Computed values

| compound | space group | system | theory | remark | result | expt. |
|---|---|---|---|---|---|---|
| MgScGaO4 | R3m | - | HSE06 | - | theoretical widest gap near the Fermi level 5.169 eV; theoretical gap between filled and empty levels 5.169 eV | - |
| layered hexagonal AlN | P6_3/mmc, #194 | (10-10) facet, 11.5 Å film | HSE06@PBE | - | ionization energy 5.45 eV | AlN (P63mc): ionisation energy 9.5 eV (air-exposed epitaxial film, unchanged after sputter and anneal, synchrotron ARUPS) |
| As2Cu2Sr | I4/mmm, #139 | neutral N in an interstitial position, 25-atom cell, from the pure elements | PET-OMAD-S (machine-learned potential) | - | formation energy 2.25 eV | - |
| Ag5Co2Pd2Sn3 | P3m1, #156 | - | PBE | doubtful: it includes the strain energy of another functional's geometry | formation energy 0.06 eV per atom | - |
| SSe2TeZn4 | I-42m, #121 | - | PBEsol | doubtful | mean electronic relative permittivity 7.594; long-wavelength refractive index (mean over directions) 2.756 | - |
| R8 Ge | - | under +1% of biaxial strain in the (0001) plane | PBE | - | density of states within about 0.4 eV of the Fermi level 0.177 states/eV per atom | - |
| HfZrS3Te | Cm | - | PBE | doubtful | density of states within about 0.2 eV of the Fermi level 0.105 states/eV per atom | - |
| ordered AlP0.25As0.75 | Amm2, #38 | - | HSEsol | - | theoretical band gap 1.89 eV | - |
| BaSrTi2O6 | I4mm | Fe substituting for Ti, 1 in 6 | PBEsol | - | lattice constant a 5.535 Å; lattice constant c 7.819 Å; mean distance from the doped site to its 6 nearest neighbours 1.914 Å; change in volume per atom -2.187 % | - |
| half-Heusler GaLiSi | - | - | PBEsol | doubtful | volume 16.8 Å³ per atom | volume 18.83 Å³/atom (diffraction) |
| Bi4BrCl3O4 | Amm2, #38 | isolated sheet, 2 layers | optB88-vdW | doubtful | electron affinity 5.44 eV | - |
| AsFMo | R3m, #160 | - | LDA | - | theoretical band gap 1.02 eV | - |
| vaesite (NiS2) | - | Sn-for-Ni substitution, 25% Sn | PBEsol | - | lattice constant a 5.746 Å; mean distance from the doped site to its 6 nearest neighbours 2.690 Å; change in volume per atom 12.72 % | - |
| ordered Cd0.5Hg0.5S | R3m, #160 | (11-20) facet, 8.4 Å film | HSE06 | - | ionization energy 6.41 eV | - |
| SSb4Se2Te3 | Cm, #8 | isolated sheet, 3 layers | PBE+D3(BJ) | doubtful | work function 4.19 eV | - |
| CdMn3Te4 | P-3m1, #164 | - | PBE | not the ground state | bulk modulus 49 GPa | - |